Relaxed structures from a DFT study of Mo on Zn's site in ZnO (P63mc)

They can include metastable forms, forms that only their symmetry keeps from distorting, and reference structures, such as a clean host or a free molecule. Many lattices were held, and may come from another functional.

A supercell with the defect (1 Mo, 36 O and 35 Zn atoms, charge +2, net moment 2 μB), relaxed in r2SCAN:
72
Lattice="9.7223 0 0 4.8612 8.4198 0 0 0 10.4402" pbc="T T T"
Zn 3.327 1.903 0.036
Zn 6.404 1.903 0.036
Zn 8.04 4.737 0.036
Zn 11.412 4.737 0.036
Zn 6.501 7.402 0.036
Zn 12.951 7.402 0.036
Zn 9.726 7.487 0.012
O 9.719 1.869 1.815
O 3.228 1.868 1.987
O 6.489 1.868 1.987
O 4.858 4.676 1.958
O 8.105 4.668 1.987
O 11.334 4.667 1.987
O 6.475 7.491 1.987
O 9.72 7.482 1.977
O 12.964 7.491 1.987
Zn 4.857 0.925 2.627
Zn 3.25 3.747 2.625
Zn 6.465 3.747 2.625
Zn 4.857 6.531 2.625
Zn 11.332 6.55 2.627
Zn 8.106 6.55 2.627
Zn 1.643 0.917 2.651
Zn 8.071 0.917 2.651
Zn 9.718 3.77 2.651
O 4.863 0.936 4.593
O 1.599 0.951 4.613
O 8.127 0.951 4.613
O 3.246 3.746 4.591
O 6.48 3.746 4.591
O 9.724 3.717 4.614
O 4.864 6.547 4.591
O 8.106 6.551 4.592
O 11.344 6.551 4.593
Zn 3.255 1.882 5.207
Zn 6.474 1.883 5.207
Zn 4.864 4.68 5.226
Zn 8.092 4.685 5.206
Zn 11.359 4.684 5.207
Zn 6.483 7.473 5.207
Zn 9.726 7.487 5.217
Zn 12.969 7.473 5.207
Zn 9.725 1.873 5.298
O 3.247 1.878 7.197
O 6.469 1.878 7.197
O 4.858 4.676 7.207
O 8.087 4.68 7.197
O 11.351 4.679 7.198
O 6.477 7.47 7.197
O 9.72 7.483 7.197
O 12.963 7.47 7.197
O 9.719 1.868 7.372
Zn 1.678 0.897 7.736
Zn 8.036 0.897 7.737
Zn 9.718 3.809 7.735
Zn 4.857 0.926 7.804
Zn 3.245 3.745 7.817
Zn 6.469 3.745 7.817
Zn 4.858 6.536 7.817
Zn 8.105 6.55 7.805
Zn 11.333 6.55 7.804
O 1.625 0.937 9.83
O 4.864 0.928 9.794
O 8.103 0.937 9.831
O 3.23 3.737 9.807
O 6.498 3.737 9.807
O 9.725 3.745 9.83
O 4.864 6.566 9.807
O 8.114 6.556 9.794
O 11.337 6.556 9.794
Mo 9.726 1.874 10.272
Zn 4.865 4.681 10.426

A supercell with the defect (1 Mo, 96 O and 95 Zn atoms, charge +2, net moment 2 μB), relaxed in r2SCAN:
192
Lattice="12.9631 0 0 6.4815 11.2264 0 0 0 15.6603" pbc="T T T"
Zn 6.482 1.871 0
Zn 9.724 7.485 0.001
Zn 12.964 7.5 0.004
Zn 16.204 7.485 0
Zn 11.356 10.284 0.003
Zn 14.572 10.284 0.003
Zn 3.344 1.904 0.057
Zn 9.621 1.904 0.057
Zn 11.265 4.751 0.057
Zn 14.664 4.751 0.057
Zn 8.126 10.186 0.056
Zn 17.801 10.186 0.056
O 12.962 1.871 1.762
O 3.237 1.874 2.005
O 6.481 1.868 1.974
O 9.724 1.874 2.005
O 4.859 4.676 1.968
O 8.103 4.676 1.968
O 11.341 4.673 2.005
O 14.585 4.673 2.004
O 6.481 7.486 1.967
O 9.724 7.485 1.974
O 12.963 7.481 1.976
O 16.201 7.485 1.973
O 8.097 10.291 2.004
O 11.34 10.292 1.976
O 14.585 10.291 1.975
O 17.828 10.291 2.004
Zn 1.607 0.942 2.601
Zn 4.87 0.927 2.63
Zn 8.091 0.927 2.63
Zn 11.354 0.942 2.601
Zn 6.481 3.742 2.609
Zn 12.963 3.727 2.6
Zn 3.256 3.75 2.641
Zn 9.705 3.75 2.641
Zn 4.861 6.548 2.608
Zn 8.101 6.548 2.608
Zn 11.344 6.56 2.63
Zn 14.581 6.56 2.63
Zn 6.481 9.336 2.641
Zn 16.191 9.35 2.63
Zn 9.733 9.35 2.63
Zn 12.962 9.355 2.612
O 1.598 0.949 4.574
O 4.86 0.935 4.598
O 8.104 0.935 4.598
O 11.366 0.949 4.574
O 3.241 3.742 4.607
O 6.482 3.743 4.582
O 9.723 3.742 4.607
O 12.964 3.716 4.573
O 4.862 6.549 4.582
O 8.102 6.549 4.582
O 11.345 6.547 4.598
O 14.582 6.547 4.598
O 6.482 9.356 4.606
O 9.722 9.358 4.598
O 12.964 9.356 4.586
O 16.205 9.358 4.598
Zn 3.237 1.868 5.216
Zn 6.482 1.877 5.221
Zn 9.727 1.868 5.215
Zn 4.868 4.682 5.221
Zn 8.097 4.682 5.221
Zn 11.349 4.676 5.216
Zn 14.579 4.676 5.216
Zn 6.482 7.478 5.221
Zn 9.719 7.482 5.221
Zn 12.964 7.49 5.225
Zn 16.209 7.482 5.221
Zn 8.104 10.297 5.215
Zn 11.348 10.289 5.224
Zn 14.58 10.289 5.224
Zn 17.824 10.297 5.215
Zn 12.964 1.872 5.277
O 3.239 1.869 7.201
O 6.481 1.875 7.199
O 9.722 1.87 7.201
O 4.862 4.678 7.199
O 8.099 4.679 7.199
O 11.343 4.678 7.201
O 14.581 4.677 7.201
O 6.481 7.481 7.199
O 9.718 7.482 7.199
O 12.962 7.485 7.202
O 16.207 7.482 7.199
O 8.102 10.29 7.201
O 11.343 10.29 7.201
O 14.582 10.29 7.201
O 17.823 10.291 7.201
O 12.962 1.87 7.277
Zn 1.653 0.915 7.823
Zn 4.868 0.933 7.818
Zn 8.093 0.934 7.818
Zn 11.308 0.915 7.823
Zn 3.247 3.745 7.815
Zn 6.481 3.744 7.824
Zn 9.714 3.746 7.815
Zn 12.962 3.78 7.823
Zn 4.862 6.547 7.824
Zn 8.099 6.547 7.824
Zn 11.339 6.556 7.818
Zn 14.585 6.556 7.818
Zn 6.481 9.346 7.815
Zn 9.727 9.349 7.818
Zn 16.197 9.349 7.818
Zn 12.962 9.355 7.825
O 4.864 0.933 9.803
O 8.1 0.933 9.803
O 3.243 3.744 9.803
O 6.482 3.742 9.807
O 9.721 3.744 9.804
O 4.861 6.55 9.807
O 8.103 6.55 9.807
O 11.345 6.553 9.803
O 14.582 6.553 9.803
O 6.482 9.354 9.803
O 9.727 9.356 9.803
O 12.964 9.356 9.806
O 16.2 9.356 9.803
O 1.633 0.928 9.855
O 11.331 0.928 9.854
O 12.963 3.757 9.855
Zn 12.963 1.871 10.132
Zn 3.277 1.887 10.428
Zn 6.482 1.873 10.421
Zn 9.688 1.888 10.428
Zn 4.869 4.682 10.427
Zn 8.095 4.683 10.427
Zn 11.312 4.702 10.429
Zn 14.615 4.701 10.428
Zn 6.482 7.476 10.427
Zn 9.722 7.484 10.422
Zn 12.964 7.49 10.424
Zn 16.206 7.484 10.421
Zn 8.107 10.252 10.429
Zn 11.348 10.289 10.424
Zn 14.58 10.29 10.424
Zn 17.821 10.252 10.428
O 3.253 1.881 12.421
O 6.481 1.876 12.407
O 9.709 1.881 12.421
O 4.862 4.678 12.413
O 8.1 4.678 12.413
O 11.327 4.684 12.422
O 14.598 4.683 12.421
O 6.481 7.483 12.413
O 9.718 7.482 12.407
O 12.962 7.482 12.41
O 16.207 7.481 12.407
O 8.099 10.274 12.422
O 11.34 10.292 12.41
O 14.585 10.292 12.41
O 17.826 10.274 12.421
Zn 1.702 0.888 12.975
Zn 4.882 0.928 13.034
Zn 8.079 0.928 13.034
Zn 11.259 0.887 12.975
Zn 6.481 3.743 13.034
Zn 3.258 3.752 13.048
Zn 9.703 3.752 13.049
Zn 12.963 3.837 12.975
Zn 4.862 6.547 13.034
Zn 8.1 6.548 13.034
Zn 11.337 6.571 13.035
Zn 14.587 6.57 13.034
Zn 6.481 9.334 13.048
Zn 9.739 9.34 13.035
Zn 16.186 9.34 13.034
Zn 12.963 9.355 13.031
O 12.962 1.87 13.103
O 4.865 0.928 15.017
O 8.099 0.928 15.017
O 3.23 3.736 15.033
O 6.483 3.736 15.018
O 9.736 3.735 15.034
O 4.857 6.553 15.018
O 8.108 6.552 15.018
O 11.349 6.557 15.018
O 14.578 6.556 15.017
O 6.482 9.37 15.033
O 9.732 9.357 15.018
O 12.964 9.356 15.014
O 16.195 9.356 15.017
O 1.656 0.917 15.102
O 11.306 0.915 15.101
O 12.965 3.783 15.102
Mo 12.962 1.871 15.332
Zn 4.877 4.687 15.654
Zn 8.088 4.687 15.654
Zn 6.482 7.468 15.654

A supercell with the defect (1 Mo, 36 O and 35 Zn atoms, charge +2, net moment 2 μB), relaxed in HSE06 with r2SCAN's correction to the forces for the k-mesh:
72
Lattice="9.7644 0 0 4.8822 8.4562 0 0 0 10.4873" pbc="T T T"
Zn 3.339 1.913 0.033
Zn 6.432 1.913 0.034
Zn 8.073 4.753 0.034
Zn 11.462 4.754 0.033
Zn 6.525 7.435 0.035
Zn 13.009 7.434 0.035
Zn 9.767 7.518 0.011
O 9.762 1.878 1.831
O 3.244 1.877 1.993
O 6.516 1.877 1.993
O 4.88 4.696 1.97
O 8.139 4.689 1.994
O 11.385 4.689 1.993
O 6.503 7.523 1.994
O 9.762 7.515 1.987
O 13.021 7.522 1.994
Zn 4.879 0.929 2.638
Zn 3.264 3.763 2.637
Zn 6.494 3.764 2.638
Zn 4.879 6.56 2.638
Zn 8.142 6.58 2.638
Zn 11.381 6.579 2.638
Zn 1.662 0.916 2.662
Zn 8.096 0.916 2.661
Zn 9.761 3.8 2.662
O 4.884 0.94 4.614
O 1.611 0.952 4.63
O 8.157 0.952 4.629
O 9.766 3.738 4.629
O 3.259 3.761 4.613
O 6.509 3.761 4.613
O 4.883 6.576 4.613
O 8.139 6.579 4.613
O 11.392 6.579 4.614
Zn 3.269 1.89 5.232
Zn 6.5 1.89 5.232
Zn 4.885 4.7 5.248
Zn 8.126 4.705 5.232
Zn 11.408 4.705 5.232
Zn 6.51 7.504 5.232
Zn 9.767 7.518 5.241
Zn 13.023 7.504 5.232
Zn 9.767 1.881 5.294
O 3.26 1.883 7.234
O 6.502 1.883 7.234
O 4.88 4.697 7.24
O 8.127 4.699 7.234
O 11.398 4.7 7.234
O 6.506 7.507 7.234
O 9.762 7.515 7.232
O 13.019 7.507 7.234
O 9.763 1.878 7.368
Zn 1.675 0.908 7.764
Zn 4.88 0.93 7.841
Zn 8.085 0.909 7.765
Zn 9.761 3.814 7.764
Zn 8.141 6.578 7.842
Zn 11.383 6.579 7.841
Zn 3.26 3.761 7.85
Zn 6.499 3.761 7.851
Zn 4.88 6.566 7.851
O 4.885 0.933 9.843
O 8.145 6.582 9.844
O 11.387 6.583 9.843
O 1.606 0.954 9.88
O 8.164 0.956 9.881
O 9.766 3.733 9.881
O 3.245 3.753 9.852
O 6.523 3.753 9.852
O 4.884 6.593 9.853
Mo 9.769 1.882 10.355
Zn 4.885 4.7 10.476

A supercell with the defect (1 Mo, 36 O and 35 Zn atoms, charge +2, net moment 2 μB), relaxed in PBEsol with r2SCAN's correction to the forces for the k-mesh:
72
Lattice="9.708 0 0 4.854 8.4074 0 0 0 10.449" pbc="T T T"
Zn 3.322 1.903 0.045
Zn 6.395 1.904 0.046
Zn 8.025 4.731 0.044
Zn 11.399 4.73 0.044
Zn 6.49 7.391 0.044
Zn 12.934 7.391 0.045
Zn 9.712 7.478 0.014
O 9.704 1.861 1.78
O 3.223 1.865 1.994
O 6.478 1.865 1.994
O 4.851 4.669 1.959
O 8.093 4.659 1.992
O 11.316 4.658 1.991
O 6.465 7.479 1.992
O 9.705 7.47 1.977
O 12.945 7.478 1.993
Zn 1.63 0.92 2.645
Zn 4.85 0.921 2.633
Zn 8.069 0.92 2.646
Zn 3.246 3.741 2.631
Zn 6.454 3.741 2.632
Zn 9.704 3.749 2.645
Zn 4.85 6.52 2.632
Zn 8.095 6.54 2.632
Zn 11.313 6.539 2.632
O 4.857 0.934 4.598
O 1.595 0.951 4.61
O 8.119 0.951 4.61
O 3.243 3.741 4.596
O 6.471 3.741 4.596
O 9.711 3.708 4.609
O 4.857 6.537 4.596
O 8.095 6.543 4.597
O 11.327 6.542 4.597
Zn 3.248 1.878 5.21
Zn 6.468 1.878 5.21
Zn 4.858 4.674 5.234
Zn 8.084 4.677 5.209
Zn 11.34 4.677 5.209
Zn 6.474 7.465 5.21
Zn 9.712 7.476 5.227
Zn 12.95 7.465 5.21
Zn 9.712 1.87 5.308
O 3.242 1.875 7.2
O 6.459 1.875 7.2
O 4.851 4.669 7.213
O 8.073 4.673 7.199
O 11.335 4.673 7.199
O 6.466 7.459 7.201
O 9.705 7.471 7.205
O 12.944 7.459 7.2
O 9.704 1.867 7.385
Zn 1.677 0.895 7.746
Zn 8.023 0.895 7.747
Zn 9.703 3.808 7.741
Zn 4.85 0.926 7.815
Zn 3.239 3.738 7.825
Zn 6.46 3.738 7.826
Zn 4.85 6.527 7.826
Zn 8.092 6.539 7.814
Zn 11.317 6.54 7.814
O 1.622 0.939 9.84
O 4.857 0.929 9.803
O 8.091 0.937 9.841
O 3.226 3.732 9.812
O 6.488 3.733 9.813
O 9.711 3.74 9.835
O 8.101 6.547 9.802
O 11.322 6.546 9.802
O 4.857 6.558 9.813
Mo 9.711 1.875 10.248
Zn 4.858 4.675 10.438
